Ni₂AuSn₂ [P3m1] (at p = 3 GPa) was studied in DFT (PBEsol), where its average volume per atom equals 16.3 Å³/atom. Within HSE06 hybrid DFT, In₅Ga₂Sb₇ [I4̄m2] is found to have a formation enthalpy of -0.22 eV per atom. AlBN2 [P-4m2] (at 2.5 GPa) was studied in r2SCAN meta-GGA, where its lowest q = 0 optical phonon frequency ν_opt (minus sign if imaginary) equals 251.5 1/cm, its mean κ_lat (T = 300 K) equals 134.3 W m⁻¹ K⁻¹, its phonon thermal conductivity κph in the plane normal to c at 300 K equals 155.2 W m⁻¹ K⁻¹, its c-axis phonon thermal conductivity κph at T = 300 K equals 92.65 W m⁻¹ K⁻¹ and its κl,avg (300 K, no isotope scattering) equals 138.4 W m⁻¹ K⁻¹. nickel disilicide [Fm3̄m] ((001) biaxial strain, ε = +2%) was studied in DFT-LDA, where its average DOS within approximately ±0.2 eV of the Fermi level equals 0.294 states/eV per atom, its mean magnitude of the group velocity on the Fermi surface equals 6.670 10⁵ m/s, its Drude ħω_p (rms average over x, y and z) equals 5.680 eV, its basal-plane Drude plasma energy ħω_p equals 5.809 eV, its c-axis unscreened plasma energy equals 5.412 eV and its mean ρ0 × λ over crystal directions equals 12.47 10⁻¹⁶ Ω m². As measured, unstrained NiSi2 (Fm-3m) has a plasma energy of 4.6 eV (Drude fit to optical constants). As measured, unstrained NiSi2 (Fm-3m) has a plasma energy of 4.6 eV. Within PET-OMAD-S (machine-learned potential), Al3BP4 [Pmm2] is found to have a formation enthalpy of -0.40 eV per atom. ZrTa₂TiB₄ [Pmm2] was studied in WC, where its calculated band gap Eg equals 0.00 eV. Within DFT (PBEsol), TaNiGa [F4̄3m] ((001) biaxial strain, ε = +2%) is found to have a strain energy of 12.01 meV atom⁻¹ and a mean biaxial stress (tension positive) of 6.158 GPa. Within HSE06 hybrid DFT, CsCaCuSe₂ [Cmme] is found to have a formation enthalpy of -1.29 eV per atom. Within Stillinger-Weber (force field), CdHg₂ZnTe₂S₂ [Amm2] is found to have an average volume per atom of 27.6 Å³/atom. Within DFT (PBEsol), CaPtWO6 [P312] is found to have an average volume per atom of 12.9 Å³/atom. Within MS0, Ba₂CaMg₆Sb₆ [P3̄1m] is found to have a me* of 0.33 m_e. Y4Ti4Sn3Ge [I4mm] was studied in r2SCAN meta-GGA (remark: doubtful), where its formation enthalpy equals -0.69 eV per atom. Within r2SCAN meta-GGA, SrThBr₆ [R3̄] ((0001) biaxial strain, ε = -2%) is found to have an a-axis length of 7.063 angstrom, a c of 20.67 angstrom, a ρ of 4.456 g/cm³, a mean distance to the closest neighbouring atom of 2.872 angstrom, a min. Th–1NN distance of 2.846 angstrom and a longest Th–neighbour distance in the first coordination sphere of 2.846 angstrom. SrCu2Se2 [I4/mmm] was studied in DFT (PBEsol) (remark: without LO-TO splitting), where its top zone-centre optical mode equals 188 1/cm. rhombohedral Al4C3 [R-3m] (+2.25% shear strain between [1-100] and [0001]) was studied in DFT (PBEsol), where its static dielectric constant ε0 equals 17.4. Within r²SCAN-L, ordered Si₀.₅Ge₀.₂₅Sn₀.₂₅ [R3m] ((0001) biaxial strain, ε = +1.6%) is found to have an average DOS within approximately ±0.2 eV of the Fermi level of 0.025 states/eV per atom, a strain energy of 4.443 meV atom⁻¹ and a mean biaxial stress (tension positive) of 2.324 GPa.